Calculated properties

With PBE, we obtain for ZrTiSi4 (F222) (+1.2% uniaxial strain along [100]) a cell volume per atom of 16 Å³ per atom.
Calculations on CoPt3GeSi3 (Pm) (under uniaxial strain of -0.75% in the [100] direction) with PBE yield a longest center-to-vertex distance in the Ge coordination polyhedron of 2.683 Å and an average lateral strain of 0.270 %.
With LDA, we obtain for ordered PbS0.75Se0.25 (Cmmm) ((001) biaxial strain, ε = +3%) a strain energy per atom of 15.01 meV atom⁻¹ and an average in-plane stress (σ_xx + σ_yy)/2 (tensile > 0) of 3.120 GPa.
With r2SCAN, we obtain for PtBiSb (R3) ((0001) biaxial strain, ε = -0.5%) a cell volume per atom of 24 Å³ per atom.
Calculations on ordered HgS0.5Se0.5 (Cm) with mBJ yield a calculated band gap of 0.3 eV.
Calculations on GaAlAsP (Pm) (-3% uniaxial strain along [010]) with PBEsol yield an electron band mass of 0.31 m_0.
With PBEsol, we obtain for half-Heusler LuNiBi ((001) biaxial strain, ε = -0.5%) (remark: doubtful: the gap is so narrow that the bands may be crossed or inverted) a calculated band gap of 0.1 eV.
With PBEsol, we obtain for Rh3Al4 (I4/mmm) a mass density of 6.779 g/cm3, a mean nearest-neighbor separation of 2.528 Å, a lattice constant a of 4.113 Å, a c-axis length of 12.06 Å and a d_avg (Rh site to first-shell neighbours) of 2.611 Å.
Calculations on CSi3 (P3m1) (+1.2% biaxial strain in the (0001) plane) with GFN1-xTB (tight binding) yield a strain energy per atom of 2.763 meV atom⁻¹ and an average in-plane stress (σ_xx + σ_yy)/2 (tensile > 0) of 2.491 GPa.
With r2SCAN, we obtain for TiTaNb5Ru7 (Amm2) a cell volume per atom of 16 Å³ per atom.
Calculations on ordered W0.5Mo0.5S1.25Se0.75 (Cm) (+6.75% shear, axes [001] and [010]) with PET-MAD-S 1.6+D3(BJ) (machine-learned potential) yield a strain energy per atom of 23.14 meV atom⁻¹ and a shear stress of 5.805 GPa.
Calculations on gallium(II) sulfide (GaS) (P-6m2) with MACE-MPA-0+D3(BJ) (machine-learned potential) yield an E_f of -0.7 eV/atom. As measured, GaS (P63/mmc) has a formation enthalpy of -50 kcal/mol (298 K).
With SevenNet-l3i5 (machine-learned potential), we obtain for titanium orthosilicate (TiSiO4) (Cmmm) a compression modulus of 222 GPa.
With PET-OMat-S (machine-learned potential), we obtain for ordered Sn0.5Si0.5C (P63mc) (remark: without LO-TO splitting) an ω_max(Γ) of 860 cm^-1.
Calculations on tetragonal hafnium oxide with PBE yield a cell volume per atom of 11 Å³ per atom. In the lab, HfO2 (P21/c) shows a volume of 11.53 Å³/atom (diffraction).
Calculations on CuAlCl4 (P2/m) (+1.2% uniaxial strain along [100]) with r2SCAN yield an electron band mass of 0.49 m_0.